DFT results

2H-MoS2 [No. 194], at 1 GPa | GFN1-xTB (tight binding) (remark: doubtful: it relaxed to a cell whose proportions differ from the given one's by over 8%) | calculated bandgap 1.12 eV
In2PAs [No. 115], uniaxial strain ε = +1% along [001] | DFT (PBE) (remark: doubtful: the gap is so narrow that the bands may be crossed or inverted) | calculated bandgap 0.11 eV
IrCu2Al3 [No. 65], (001) biaxial strain, ε∥ = +3.6%, ε⊥ = 0 | DFT-LDA | calculated bandgap 0.00 eV
Li7TaO6 [R3], +1.5% uniaxial strain along [1-100] | HSE06@PBE | calculated bandgap 6.35 eV
BeSe [No. 136] | HSE06@PBE | calculated bandgap 3.77 eV [experimental value: BeSe (F-43m): band gap 4.2 eV]
PbSrZr2O6 [No. 123] | mBJ | calculated bandgap 4.28 eV
WTe2, sheet, +0.75% biaxial strain in its plane | HSE06@PBE (remark: doubtful: the step to a band edge, which was taken from another method's bands, may not hold here) | calculated bandgap 1.51 eV
PdAu6BiIn2 [No. 156] | AM05 | calculated bandgap 0.00 eV
InGaAl8P10 [Cm], on the lattice of InGaAl8As10 | HSE06@PBE | calculated bandgap 2.29 eV
W4GeSi7 [No. 6] | DFT-LDA | calculated bandgap 0.00 eV
CsRbSn2Br6 [No. 123] | DFT (PBE) | calculated bandgap 0.64 eV
SnGeO4 [No. 65], [010], [001] shear strain component = +1.5% | GLLB-SC | calculated bandgap 2.42 eV
Sc2B3N5 [No. 42] | r2SCAN+rVV10 | calculated bandgap 0.89 eV
SnGe [No. 69], [010], [100] shear strain component = +2.25% | PW91 | calculated bandgap 0.00 eV
hexagonal ZnS, starting from the wurtzite structure | HSEsol | calculated bandgap 3.31 eV [experimental value: band gap 3.91 eV (2H, 2 K, gap at Gamma)]
beta-BiI [No. 12] | r2SCAN meta-GGA | calculated bandgap 0.97 eV [experimental value: band gap 0.14 eV (ARPES on cleaved)]
Hf3TiS8 [No. 10], in the Hf3ZrS8 lattice | GLLB-SC | calculated bandgap 1.18 eV
Al2Ir [P4/mmm] | TPSS | calculated bandgap 0.00 eV
MoSiC2 [No. 38], ordered, space group Pm, 67% unlike pairs | DFT (PBE) | calculated bandgap 0.00 eV
V2TaMoO8 [No. 65], uniaxial strain ε = -1.5% along [100] | DFT (PBE) | calculated bandgap 0.00 eV
columbite TiO2 | GFN1-xTB (tight binding) | calculated bandgap 2.04 eV [experimental value: TiO2 (Pbcn): band gap 3.18 eV (powder, nanostructure, valence-loss EELS and UV-VIS diffuse reflectance)]
NaInO2 [No. 166], at 20 GPa | HSE06@PBE | calculated bandgap 4.08 eV [experimental value: NaInO2 (R-3m) at ambient pressure: band gap 3.9 eV (powder)]
TaMo2W4Al [No. 123] | DFT (PBE) | calculated bandgap 0.00 eV
Mg3CTe [No. 221], (001) biaxial strain, ε = +1.2% | HSE06@PBE | calculated bandgap 1.36 eV
CoNi3Ge2Si2 [No. 25], uniaxial strain ∥ [010]: -3.6%, transverse dimensions constant | DFT (PBEsol) | calculated bandgap 0.00 eV
PbAl2SnO6 [No. 121] | PBE0@PBE | calculated bandgap 2.10 eV
Mo3CrN4 [No. 187], (0001) biaxial strain, ε∥ = +1.6%, ε⊥ = 0 | DFT (PBE) | calculated bandgap 0.00 eV
LuInGa2O6 [P-3m1], -2% biaxial strain in the (0001) plane | DFT (PBE) | calculated bandgap 1.77 eV
alpha-cristobalite SiO2 [No. 92] | HSE06@PBE | calculated bandgap 7.44 eV [experimental value: SiO2 (amorphous, fused silica): band gap 9.0 eV (298 K)]
Nb2AsP [No. 7], uniaxial strain ε = -1.5% along [100] | DFT (PBEsol) | calculated bandgap 0.00 eV
GaAlAsSb [R3m], at 2 GPa | DFT (PBEsol) | calculated bandgap 0.35 eV
Li2TaNbO6 [No. 146] | r2SCAN meta-GGA | calculated bandgap 3.99 eV